InSbPAs (Pmm2), (010) biaxial strain, ε = -1.5% by PBEsol => electronic DOS in a window of about ±0.2 eV centered on the Fermi energy 0.303 states/eV per atom, E_strained − E_unstrained 3.808 meV atom⁻¹, average in-plane stress (tensile positive) -1.687 GPa
zinc silicon nitride (R3m), lattice parameters set to ZnGeN2 values by PET-MAD-S 1.6 (machine-learned potential) => frequency of the lowest Γ-point optical mode (negative values denote imaginary frequencies) 184.2 cm^-1
HgZn3Te4 (P3m1) by PBEsol => CBM effective mass 0.05 m0
CdMgTe2 (P4/mmm), uniaxial [001] strain of -0.5% by LDA => length of lattice vector a 4.178 Å, c-axis length 5.880 Å, D_calc 6.339 g/cm³, average nearest-neighbor distance ⟨dNN⟩ 2.940 Å, minimum first-shell coordination distance d_min of Mg 2.940 Å, distance from magnesium to the furthest atom in its first coordination sphere 2.955 Å
Mo2S2TeSe (P3m1), uniaxial [11-20] strain of +1% by rev-vdW-DF2 => length of lattice vector a 3.293 Å, c-axis length 25.69 Å, D_calc 6.330 g/cm³, average nearest-neighbor distance ⟨dNN⟩ 2.490 Å, minimum first-shell coordination distance d_min of Te 2.712 Å, distance from tellurium to the furthest atom in its first coordination sphere 2.720 Å
Zn5MgS6 (R3) by PBEsol => directional harmonic mean hole mass ⟨1/mh*⟩⁻¹ 0.470 m0
wurtzite HgSe (P63mc), on the lattice of CdSe by r²SCAN => average nearest-neighbor distance ⟨dNN⟩ 2.657 Å, mean distance between the mercury site and the 4 closest atoms 2.659 Å
Mo2W2SSe7 (P3m1), (0001) biaxial strain, ε = -1% by GFN1-xTB (tight binding) => directional harmonic mean hole mass ⟨1/mh*⟩⁻¹ 1.319 m0, E_strained − E_unstrained 2.173 meV atom⁻¹, average in-plane stress (tensile positive) -1.868 GPa
TaVN2 (P-6m2), P-6m2 order with 33% unlike pairs by optB88-vdW => electronic DOS in a window of about ±0.4 eV centered on the Fermi energy 0.575 states/eV per atom, energy relative to the P3m1 ordering 24.33 meV atom⁻¹
CaCu5-type LaNi5 (P6/mmm) by PBEsol => V/N 13.7 A^3/atom; vs observed: volume = 14.42 Å³/atom (diffraction)
AlGaNAs (P3m1) by SevenNet-0 (machine-learned potential) => V/N 17.2 A^3/atom
SnGeO4 (Cmmm), +2.25% shear strain between [010] and [001] by GW (G0W0 from PBE) => calculated lowest direct band-gap energy E_dir 2.092 eV
WVSe4 (P-6m2) by LDA (remark: doubtful: it includes the strain energy of another functional's geometry) => E_f -0.66 eV per atom
MgGeO2 (P4/nmm) by SevenNet-l3i5 (machine-learned potential) (remark: doubtful: it includes the strain energy of another functional's geometry) => E_f -1.59 eV per atom
TiNb3O8 (P2/m), uniaxial [001] strain of -1.5% by MACE-MPA-0 (machine-learned potential) => V/N 11.8 A^3/atom
Zr2LaRbS6 (P4/mmm) by PBE (remark: doubtful: the gap is so narrow that the bands may be inverted) => directional harmonic mean hole mass ⟨1/mh*⟩⁻¹ 0.703 m0